DFT results

## TaNb2 [Fmmm, No. 69], biaxial ε∥ = -2.4%, (001) plane
DFT-PBE results
volume: 17.9 Å³/atom

## InSe, sheet
HSEsol results
theoretical smallest direct gap: 2.568 eV

## Ge2HfZrO6 [R3m, No. 160]
GW (G0W0@PBE) results
theoretical smallest direct gap: 4.852 eV

## ZrGeO4 [I-4m2, No. 119], +3% (110) biaxial strain, out-of-plane dimension fixed
HSE06@PBE results
theoretical smallest direct gap: 4.396 eV

## ReMoO6 [Pmm2, No. 25], under uniaxial strain of -4.5% in the [010] direction
DFT-PBE results
density of states within about 0.2 eV of the Fermi level: 0.167 states/eV per atom

## NiAuSn8 [C222, No. 21], biaxial ε∥ = +3%, (001) plane
LDA (VWN) results
density of states within about 0.2 eV of the Fermi level: 0.480 states/eV per atom

## VSi3C4 [P3m1, No. 156]
revPBE results
density of states within about 0.4 eV of the Fermi level: 0.191 states/eV per atom

## Ba2YNbO6 [Fm-3m]
PET-OMAD-S (machine-learned potential) results
longitudinal speed of sound in a polycrystal: 6.279 km/s
transverse speed of sound in a polycrystal: 3.544 km/s
elastic Debye temperature: 476.9 K

## MgZnO2 [P3m1, No. 156], under uniaxial strain of +0.8% in the [0001] direction
WC results
theoretical smallest direct gap: 1.603 eV
measured: MgZnO2 (alloy, P63mc): band gap = 4.5 eV (film)

## Ba3MgSn4O12 [Pmm2, No. 25]
DFT-PBEsol results
mean electron mass: 0.29 m_e

## α-CaAlF5 [C2/c, No. 15]
DFT-PBE results
shortest distance from Al to its first shell of neighbours: 1.779 Å
longest distance from Al to its first shell of neighbours: 1.897 Å

## Se [P3121], -0.75% biaxial strain in the (0001) plane
revPBE+D3(BJ) results
volume: 23.8 Å³/atom
measured: unstrained Se (P3121): volume = 27.26 Å³/atom (diffraction)

## Si7C6Ge [Imm2, No. 44]
PET-OMat-S (machine-learned potential) results
shear modulus (Hill average): 142.4 GPa
Young's modulus (Hill average): 335.7 GPa

## MgZn3O4 [I-42m]
DFT-PBEsol results
lowest optical phonon at the zone centre (negative if imaginary): 135.2 cm⁻¹

## zinc-blende SiGe, at a pressure of 2 GPa
GW (G0W0@PBEsol) results
theoretical band gap: 0.94 eV
measured: Si0.5Ge0.5 (alloy, amorphous): optical gap = 1.45 eV (film, hydrogenated a-Si,Ge:H, about 50 at.% Ge, glow discharge, Tauc plot)

## InGa3Al2N6 [Cm, No. 8]
DFT (LDA) results
lattice constant a: 11.76 Å
lattice constant b: 3.184 Å
lattice constant c: 7.584 Å
density: 5.599 g/cm³
mean distance to the nearest neighbour: 1.915 Å
β of the conventional cell: 105.2 °

## CdSn3O4 [P4mm, No. 99]
HSE06@PBE results
theoretical band gap: 0.93 eV

## NiAl2 [I4/mmm, No. 139]
DFT-PBEsol results
energy of formation: -0.39 eV/atom

## La2Au2GeIn [P3m1, No. 156], under uniaxial strain of +3% in the [1-100] direction
DFT-PBEsol results
density of states within about 0.2 eV of the Fermi level: 0.697 states/eV per atom
energy relative to the unstrained cell: 3.365 meV/atom
uniaxial stress, positive in tension: 1.561 GPa

## Rb2WCl6 [Fm-3m, No. 225]
DFT-PBE results
density: 3.551 g/cm³
mean distance to the nearest neighbour: 2.659 Å
lattice constant a: 10.20 Å
mean distance from the Rb site to its 12 nearest neighbours: 3.610 Å
measured: a = 9.957 Å (293 K, diffraction)

## Ni2GeSi [P21/m, No. 11]
DFT-PBE results
lattice constant a: 5.292 Å
lattice constant b: 3.406 Å
lattice constant c: 5.769 Å
density: 6.966 g/cm³
mean distance to the nearest neighbour: 2.317 Å
β of the conventional cell: 90.03 °

## K2AgF4 [Cmmm, No. 65]
DFT-PBE results
remark: doubtful
density of states within about 0.4 eV of the Fermi level: 0.475 states/eV per atom

## nordenskiöldine (CaB2SnO6)
PET-OMat-S (machine-learned potential) results
volume: 11.4 Å³/atom
measured: volume = 10.96 Å³/atom (diffraction)

## Zr3CoNi4Si4 [Pm], on the lattice of Ti3CoNi4Si4
DFT-r2SCAN results
theoretical band gap: 0.00 eV

## LiSc [P4mm, No. 99]
DFT-PBEsol results
volume: 21.3 Å³/atom

## SnSe [F-43m, No. 216]
DFT-PBE results
volume: 38.7 Å³/atom
measured: SnSe (Fm-3m): volume = 27.27 Å³/atom (diffraction)

## Zn2PCl [P3m1, No. 156]
PBEsol+D3(BJ) results
energy of formation: -0.38 eV/atom

## CdIn2SnO6 [P-6m2, No. 187]
DFT-r2SCAN results
lattice constant a: 3.570 Å
lattice constant c: 12.55 Å
density: 6.673 g/cm³
mean distance to the nearest neighbour: 2.075 Å

## TiMoCN [P3m1, No. 156]
DFT-PBE results
lattice constant a: 2.949 Å
lattice constant c: 5.486 Å
density: 6.823 g/cm³
mean distance to the nearest neighbour: 2.154 Å
shortest distance from Mo to its first shell of neighbours: 2.170 Å
longest distance from Mo to its first shell of neighbours: 2.241 Å

## NaNb4O5F [P4/mmm, No. 123], +2% (001) biaxial strain, out-of-plane dimension fixed
WC results
density of states within about 0.4 eV of the Fermi level: 0.250 states/eV per atom

## Hf2ZrS6 [R-3], +2% biaxial strain in the (0001) plane
PBE+D3(BJ) results
theoretical band gap: 0.88 eV

## MgSiN2 [R3m, No. 160]
HSE06@PBE results
theoretical smallest direct gap: 2.964 eV
measured: MgSiN2 (Pna21): smallest direct gap = 6.35 eV (film, optical transmittance)